{"formula": "1T-TaTe2", "sg": "P-3m1", "xc": "r2SCAN+D4", "B0 [GPa]": 32}
{"formula": "BaMn2V2O8", "sg": "I41/acd", "xc": "r2SCAN+U", "B0 [GPa]": 85}
{"formula": "wurtzite InSb", "sg": "P63mc", "xc": "r2SCAN+rVV10", "B0 [GPa]": 46, "lab value": "InSb (zincblende, F-43m): bulk modulus 47 GPa"}
{"formula": "LaMgPd", "sg": "P-62m", "xc": "r2SCAN", "B0 [GPa]": 63}
{"formula": "calcium copper fluoride CaCuF4", "sg": "I4/mcm", "xc": "r2SCAN+U", "B0 [GPa]": 88}
{"formula": "Lu-Pd-Ga compound LuPdGa2", "sg": "Cmcm", "xc": "r2SCAN", "B0 [GPa]": 114}
{"formula": "Al9Sb8N", "sg": "P1", "xc": "r2SCAN", "B0 [GPa]": 58}
{"formula": "Sr-Ac-Bi compound SrAc2Bi9", "sg": "P4/mmm", "xc": "r2SCAN+rVV10", "B0 [GPa]": 53}
{"formula": "Sc-Rh-In compound Sc2Rh3In", "sg": "P-3m1", "xc": "r2SCAN", "B0 [GPa]": 160}
{"formula": "Tl2Cu2GeSe4", "sg": "Fmm2", "xc": "r2SCAN+rVV10", "B0 [GPa]": 42}
{"formula": "indium hafnium selenide In4HfSe8", "sg": "R3m", "xc": "r2SCAN+rVV10", "B0 [GPa]": 49}
{"formula": "Fe-Rh compound Fe12Rh", "sg": "R-3", "xc": "r2SCAN", "B0 [GPa]": 180}
{"formula": "Zr-Cu-Bi compound Zr5CuBi3", "sg": "P63/mcm", "xc": "r2SCAN", "B0 [GPa]": 111}
{"formula": "barium lanthanum telluride BaLaTe4", "sg": "C2/m", "xc": "r2SCAN+rVV10", "B0 [GPa]": 37}
{"formula": "Ba3Sc2O6", "sg": "I4/mmm", "xc": "r2SCAN", "B0 [GPa]": 102}
{"formula": "CrB-type NbB", "sg": "Cmcm", "xc": "r2SCAN+rVV10", "B0 [GPa]": 277}
{"formula": "titanium zinc nitride Ti2ZnN", "sg": "R-3m", "xc": "r2SCAN", "B0 [GPa]": 151}
{"formula": "yttrium zinc oxide Y2ZnO4", "sg": "Fd-3m", "xc": "r2SCAN", "B0 [GPa]": 131}
{"formula": "Ca2YSbO6", "sg": "P21/c", "xc": "r2SCAN", "B0 [GPa]": 149}
{"formula": "strontium cobalt tantalum oxide Sr4CoTaO8", "sg": "Cmmm", "xc": "r2SCAN+U", "B0 [GPa]": 141}
{"formula": "cadmium scandium oxide CdSc2O4", "sg": "Pnma", "xc": "r2SCAN", "B0 [GPa]": 165}
{"formula": "silver magnesium indium telluride AgMgInTe3", "sg": "C2221", "xc": "r2SCAN+rVV10", "B0 [GPa]": 42}
{"formula": "Nb-Rh-Ga compound Nb7RhGa24", "sg": "P4/mmm", "xc": "r2SCAN", "B0 [GPa]": 134}
{"formula": "Lu-Ni-Al compound Lu2Ni2Al", "sg": "Immm", "xc": "r2SCAN+rVV10", "B0 [GPa]": 110}
{"formula": "Sc4ZrN5", "sg": "I4/mmm", "xc": "r2SCAN", "B0 [GPa]": 225}
{"formula": "Si7C", "sg": "P-43m", "xc": "r2SCAN", "B0 [GPa]": 113}
{"formula": "HfNb3Al2C2", "sg": "P63/mmc", "xc": "r2SCAN", "B0 [GPa]": 177}
{"formula": "Y-Mg-Rh compound YMg4Rh", "sg": "Pmma", "xc": "r2SCAN+rVV10", "B0 [GPa]": 55}
{"formula": "gadolinium manganese aluminum silicide Gd2MnAl4Si2", "sg": "I4/mmm", "xc": "r2SCAN", "B0 [GPa]": 88}
{"formula": "β-ZnP2", "sg": "P21/c", "xc": "r2SCAN+rVV10", "B0 [GPa]": 78, "lab value": "bulk modulus 64.5 GPa (single crystal, ultrasonic velocities)"}
{"formula": "sodium rhodium germanide NaRh4Ge6", "sg": "I-42m", "xc": "r2SCAN", "B0 [GPa]": 134}
{"formula": "Ti-Re compound TiRe3", "sg": "Immm", "xc": "r2SCAN", "B0 [GPa]": 315}